First-principles data

* La2O7Sn2(331) (No. 227): DFT-r2SCAN (remark: may be polar) surface formation energy 1.42 J m⁻²
* Au2Pt7(2-1-12) (No. 162): r²SCAN+rVV10 surface formation energy 1.98 J m⁻²
* Ag3RbTe2 (No. 2), treated as non-magnetic: r²SCAN+rVV10 formation energy from the elements -0.45 eV per atom
* double perovskite Ba2MoNiO6 (No. 225): r²SCAN+U volumetric mass density 6.64 g/cc, E_compound − E_competing phases -23 meV atom⁻¹
* Sc4ZnAl3 (R-3m): DFT-r2SCAN volume 19.0 A^3/atom
* Sb3ScTe6 (No. 166): r²SCAN's bands fitted to HSE06's (with spin-orbit coupling) band-gap energy of the bands employed, from HSE06 with spin-orbit coupling (SOC) 0.87 eV
* B2MgO6Zr (No. 148): DFT-HSE06 calculated minimum direct band gap 6.16 eV
* Fe3Al (Fm-3m): r²SCAN, harmonic lowest zone-centre optical mode frequency calculated with r2SCAN (negative if imaginary) 186 1/cm, r2SCAN maximum zone-center phonon frequency without the nonanalytic correction 356 1/cm, lowest r2SCAN vibrational frequency among modes that double the unit cell (negative for an imaginary mode) 78 1/cm, r2SCAN most negative phonon frequency (0 if no imaginary modes) -64 1/cm, upper limit of the r2SCAN phonon spectrum 367 1/cm
* BiNbTi2 (No. 123): the Boltzmann equation for a metal (r²SCAN, scaled by Ziman's formula, with PBEsol's spin-orbit correction) phonon contribution to the resistivity at 77 K from Ziman's formula with the r2SCAN functional and any spin-orbit coupling (SOC) correction 4.54 micro-ohm cm
* stannite-type Cu2FeGeSe4: DFT-r2SCAN maximum magnetic moment on an individual atom 3.28 μB, μ0M 0.00 T, ferromagnetic stabilization energy relative to the lowest competing magnetic order -19 meV per magnetic atom
* NbSn (No. 194): DFT-r2SCAN volume 23.1 A^3/atom
* MnNa6Ni3O12Sb2 (No. 3): r²SCAN+U largest d33 over all crystal orientations 0.6 pC/N, e33,max 0.10 C/m2, largest thin-film transverse piezoelectric coefficient e31,f 0.11 C/m2, hydrostatic charge constant (dh) 0.1 pC/N, minimum principal piezoelectric strain coefficient for a field along the polar axis -0.48 pC/N, max. piezoelectric shear coefficient d_shear 1.0 pC/N
* Lu2PdSi3 (No. 25): DFT-r2SCAN volume 18.4 A^3/atom
* Al7Ca3Pt4 (No. 12): DFT-r2SCAN volumetric mass density 7.02 g/cc, E_compound − E_competing phases 48 meV atom⁻¹, cohesive energy of the solid 4.80 eV per atom, DOS at the Fermi level 0.36 per eV per atom
* Ga2O4Sn (No. 40): DFT-HSE06 magnetization M 0.00 Bohr magnetons per atom
* GeN3Sr3(2-1-13) (No. 148): DFT-r2SCAN surface formation energy 0.86 J m⁻²
* Ga2Se2S (Imm2): DFT-HSE06 calculated band gap Eg 2.25 eV
* Na2O7Sn3 (No. 62): DFT-r2SCAN magnetization M 0.00 Bohr magnetons per atom
* Pd4Sc5Si6(011) (No. 71): r²SCAN+rVV10 surface formation energy 1.78 J m⁻²
* Ga4GeS4 (No. 205): r²SCAN+rVV10 shear modulus G 34 GPa, tensile modulus 82 GPa
* Ge2In2O7 (No. 14): DFT-r2SCAN volume 12.8 A^3/atom [measured: Ge2In2O7 (C2/m): volume 12.54 Å³/atom (diffraction)]
* hübnerite (MnO4W): HSE06, on the structure from r²SCAN+U HSE06 electronic dielectric constant 4.71 [measured: electronic permittivity 6.25 (monoclinic wolframite-type, single crystal, along c, 10 K, polarized infrared reflectivity)]
* F6HfNi (No. 148): DFT-HSE06 calculated band gap Eg 6.61 eV
* Ta5W4 (No. 139): DFT-r2SCAN calculated band gap Eg 0.00 eV